Computed values

With HSE06@PBE, we obtain for MgCd2S3 in P3m1 (on the lattice of MgZn2S3) a theoretical energy gap of 2.98 eV.
With HSE06@PBE, we obtain for a 2D sheet of InSe a theoretical energy gap of 2.40 eV.
With PW91, we obtain for ordered Si$_{0.5}$Ge$_{0.5}$ in R$\bar{3}$m, no. 166 (+0.75% equibiaxial strain in (0001)) a theoretical energy gap of 0.29 eV. Experiment gives Si0.5Ge0.5 (alloy, amorphous) an optical gap of 1.45 eV (film, hydrogenated a-Si,Ge:H, about 50 at.% Ge, glow discharge, Tauc plot).
Calculations on ZnV2O6 in C2 (+0.8% biaxial strain in the (001) plane) with PBE0 (remark: doubtful: this method may have relaxed the cell to another structure than the given one) yield a theoretical energy gap of 4.77 eV. Measurements on unstrained ZnV2O6 (C2/m) find a band gap of 2.09 eV (powder, diffuse reflectance).
With DFT (PBEsol), we obtain for a 2D sheet of ZrHf$_{2}$S$_{6}$ (biaxial in-plane strain ε = +2%) a theoretical energy gap of 1.29 eV.
Calculations on CoW in Pm$\bar{3}$m, no. 221 (at the lattice parameters of TaCo) with DFT (PBEsol) yield a theoretical energy gap of 0.00 eV.
Calculations on zinc blende GaAs in F$\bar{4}$3m, no. 216 with hybrid DFT (HSE06) yield a theoretical energy gap of 1.62 eV. As measured, it has a band gap of 1.42 eV (cubic, direct).
Calculations on SnCdO$_{2}$ in P4/nmm, no. 129 with hybrid DFT (HSE06) yield a theoretical energy gap of 1.55 eV.
With DFT (PBEsol), we obtain for Hf$_{2}$SrBaO$_{6}$ in Fm$\bar{3}$m, no. 225 a theoretical energy gap of 3.59 eV.
With GLLB-SC, we obtain for BiSbSTe$_{2}$ in Pm, no. 6 (+0.75% equibiaxial strain in (001)) a theoretical energy gap of 0.53 eV.
Calculations on quartz-type GeO$_{2}$ with DFT (PBEsol) yield a theoretical energy gap of 3.36 eV. In the lab, it shows a band gap of 6.6 eV (hexagonal, quartz type).
With PBEsol+SOC, we obtain for LaAlGe in P-6m2 a theoretical energy gap of 0.00 eV. Experiment gives LaAlGe (I41md) a band gap of 0 eV (a metal, no gap).
With DFT (PBE), we obtain for LaYN$_{2}$ in P4/mmm, no. 123 (at the lattice parameters of YLuN$_{2}$) a theoretical energy gap of 0.00 eV.
Calculations on OsBe$_{2}$ in P6$_{3}$/mmc, no. 194 (at the lattice parameters of Be$_{2}$Fe) with SCAN yield a theoretical energy gap of 0.00 eV. In the lab, unstrained OsBe2 (P63/mmc) shows a band gap of 0 eV (a metal, no gap).
Calculations on Zn$_{2}$MgO$_{3}$ in P3m1, no. 156 (+1.5% biaxial strain parallel to (0001), zero out-of-plane strain) with HSE06@PBE yield a theoretical energy gap of 2.94 eV. In the lab, Zn2MgO3 (alloy, P63mc) shows a band gap of 3.99 eV (film, optical transmission).
With HSE06@PBE, we obtain for ZnPbSe$_{2}$ in R3m, no. 160 (at the lattice parameters of PbCdSe$_{2}$) a theoretical energy gap of 1.43 eV.